Computed values

AgCl [R3m, no. 160] / PET-MAD-S 1.6 (machine-learned potential) / average volume per atom: 26.9 Å3/atom [experiment: AgCl (Fm-3m): volume 21.33 Å³/atom (diffraction)]
Cd2SeTe [I-42d, no. 122], (110)-oriented surface, t_film = 8.9 Å / GGA-PBEsol / specific surface energy: 0.29 J m-2
Ag5CuAl4 [Pm] / HSE / density of states within about 0.4 eV of the Fermi energy: 0.208 states/eV per atom
Sr4BiBr5 [C2/m, no. 12], (010)-oriented surface, t_film = 9.2 Å / PET-OMat-S (machine-learned potential) / specific surface energy: 0.32 J m-2
NbMnFeAl [F-43m, no. 216], (110)-oriented surface, t_film = 4.2 Å / DFT-LDA / total magnetic moment per atom: 0.64 Bohr magnetons per atom
Ba2Pd6GaAs [R-3m, no. 166], (11-20)-oriented surface, t_film = 9.9 Å / vdW-DF3-opt2 / calculated bandgap energy: 0.00 eV
Y6Bi2Sb3Te [P-1, no. 2], In atom occupying a Sb lattice site (site 1 of 2), site fraction 1/9 / HSE / density of states within about 0.4 eV of the Fermi energy: 0.175 states/eV per atom
Hf2TiPd2Ni2As4 [Pm, no. 6] / HSE / calculated bandgap energy: 0.00 eV